Computed values

InAlN2 in P3m1 (on the lattice of ScAlN2) was studied in GGA-PBE, where its direction-averaged hole mass m_h (harmonic mean) equals 0.645 mₑ. Within PBE+D3(BJ), InTe in P63/mmc (-1.2% biaxial strain in the (0001) plane) is found to have a lowest optical phonon frequency at Γ (imaginary shown as negative) of 17.59 cm⁻¹. Within MACE-MPA-0+D3(BJ) (machine-learned potential), 2H-SnS2 in P-3m1 (+1% biaxial strain in the (0001) plane) is found to have an atomic volume of 22.5 Å^3/atom. Ga2MnSi in Fm-3m (on the lattice of Ni2MnSi) was studied in GGA-PBEsol, where its calculated energy gap equals 0.00 eV. Cd6S3SeTe2 in Pmm2 was studied in GGA-PBEsol, where its conduction-band effective mass equals 0.06 mₑ. rhombohedral BaTiO3 (-1.6% biaxial strain in the (0001) plane) was studied in optB86b-vdW+U (remark: doubtful), where its atomic volume equals 12.8 Å^3/atom. Experimentally, unstrained BaTiO3 (R3m) has a volume of 12.84 Å³/atom (diffraction). Within LDA, Co2AgAl in P-6m2 is found to have a DOS within ~0.2 eV of E_F of 1.174 states/eV per atom, an avg. Fermi velocity v_F of 2.305 10⁵ m/s, a spin polarisation near the Fermi level of -50.77 % and a largest local spin magnetic moment μ_spin of 0.886 μB. CdHgPCl in Pmm2 (-1.2% biaxial strain in the (010) plane) was studied in PBE+D3(BJ) (remark: without LO-TO splitting), where its highest phonon wavenumber at q = 0 (without LO–TO splitting) equals 372 cm⁻¹. Within r²SCAN, 1T-PtSe2 in P-3m1 (remark: doubtful) is found to have an avg. Fermi velocity v_F of 3.662 10⁵ m/s. GeSi7 in Pm was studied in GGA-PBE, where its conduction-band effective mass equals 0.28 mₑ. Within LDA, NaNbO3 in Pna21 (+3% biaxial strain in the (001) plane) (remark: doubtful) is found to have a lattice parameter c of 7.562 Å, a mean distance to the closest neighbouring atom of 1.977 Å, a min. Nb–1NN distance of 1.860 Å, a maximum first-shell Nb–neighbour separation r_max of 2.142 Å and a strain along the (001) plane normal of -2.602 %. In3Ga2AlN6 in Cm (+1.2% shear strain between [001] and [010]) was studied in GGA-PBE, where its calculated lowest direct bandgap equals 0.543 eV. Within rev-vdW-DF2, NaSbF6 in Fm-3m (remark: doubtful) is found to have a direction-averaged hole mass m_h (harmonic mean) of 4.914 mₑ. Within SevenNet-l3i5 (machine-learned potential), Nb2S5 in I4/mmm (remark: doubtful: it relaxed to a cell whose proportions differ from the given one's by over 8%) is found to have a modulus of rigidity (Hill average) of 8.67 GPa, an isotropic Young's modulus in the Voigt–Reuss–Hill (VRH) scheme of 24.64 GPa, a C11 of 61.00 GPa, a C12 of 59.11 GPa, a C13 of 39.59 GPa and a C33 of 74.68 GPa. Within PET-OMAD-S (machine-learned potential), CaCuP in P63/mmc (+1.5% uniaxial strain along [0001]) is found to have an atomic volume of 18.0 Å^3/atom. PtNiGeSi in Pmn21 (+3% uniaxial strain along [010]) was studied in LDA, where its calculated energy gap equals 0.00 eV. CdZnCl4 in I-4 was studied in GGA-PBEsol, where its lattice parameter along the a axis equals 5.633 Å, its lattice parameter c equals 10.52 Å, its theoretical density equals 3.180 g/cc and its mean distance to the closest neighbouring atom equals 2.298 Å. Within GGA-PBEsol, Nb2AlC MAX phase is found to have a theoretical density of 6.520 g/cc, a mean distance to the closest neighbouring atom of 2.340 Å, a lattice parameter along the a axis of 3.090 Å, a lattice parameter c of 13.85 Å and an average Al-site bond length (12 nearest neighbors) of 2.972 Å. Experiment gives Nb2AlC (P63/mmc) a density of 6.44 g/cm³ (ceramic) and a = 3.1, c = 13.8 Å (MAX phase). Sn3Ge in C2/m was studied in GGA-PBEsol, where its atomic volume equals 24.7 Å^3/atom. Mg2AlGa3O8 in R-3m was studied in mBJ, where its calculated energy gap equals 5.66 eV. InAlSb2 in P-4m2 (+2% biaxial strain in the (110) plane) was studied in GGA-PBE (remark: doubtful: the gap is so narrow that the bands may be inverted), where its conduction-band effective mass equals 0.03 mₑ. NbMoAs2 in P-6m2 (+3.6% shear strain between [1-100] and [11-20]) was studied in GGA-PBEsol, where its DOS within ~0.2 eV of E_F equals 0.699 states/eV per atom, its strain energy equals 4.365 meV/atom and its τ equals 2.413 GPa. α-CsCl in Pm-3m (+1.5% biaxial strain in the (001) plane, other dimensions held) was studied in CHGNet 0.3.0 (machine-learned potential), where its strain energy equals 1.990 meV/atom and its avg. in-plane stress (+ = tension) equals 0.540 GPa. Sn2HfTiO6 in P4/mmm was studied in MACE-MPA-0 (machine-learned potential), where its atomic volume equals 13.4 Å^3/atom. Within LDA, δ-TaN in Fm-3m is found to have a theoretical density of 15.64 g/cc, a mean distance to the closest neighbouring atom of 2.179 Å, a lattice parameter along the a axis of 4.359 Å and an average Ta-site bond length (6 nearest neighbors) of 2.179 Å. When it is measured, the density is 15.6 g/cm³ (δ, fcc) and a = 4.358 Å (powder). SrPb in Cmcm (+2% uniaxial strain along [100], other dimensions held) was studied in PBE+D3, where its DOS within ~0.2 eV of E_F equals 0.439 states/eV per atom, its avg. Fermi velocity v_F equals 4.431 10⁵ m/s, its strain energy equals 2.410 meV/atom and its uniaxial stress (tension positive) equals 1.088 GPa. RuO4 in C2/c (+0.75% biaxial strain in the (100) plane) was studied in r²SCAN+D3(BJ), where its maximum first-shell Ru–neighbour separation r_max equals 1.689 Å and its strain along the (100) plane normal equals -0.450 %. Mo2Se3Te in P3m1 (+1% biaxial strain in the (0001) plane) was studied in PBE+D3(BJ), where its calculated energy gap equals 0.54 eV. Experiment gives Mo2Se3Te (alloy, P63/mmc) an optical gap of 1.42 eV (1 layer, photoluminescence peak). Within GGA-PBEsol, RhGe in Pnma (+0.8% uniaxial strain along [100]) is found to have an atomic volume of 14.8 Å^3/atom. As measured, unstrained RhGe (Pnma) has a volume of 15.01 Å³/atom (diffraction). BaSrZr2O6 in Imm2 was studied in HSE06@PBE, where its calculated lowest direct bandgap equals 5.418 eV. TaNiSi in F-43m (on the lattice of VNiSi) was studied in GGA-PBEsol, where its net spin moment equals 0.00 μB per atom. HfTi2NbN4 in Pmm2 was studied in WC, where its DOS within ~0.2 eV of E_F equals 0.399 states/eV per atom.